DFT results

In experiments on TaN (P-62m), the volume is 11.34 Å³/atom (diffraction). When TaN (P-62m) is calculated with PET-MAD-S 1.6 (machine-learned potential), the volume per atom is 11.5 Å³/atom.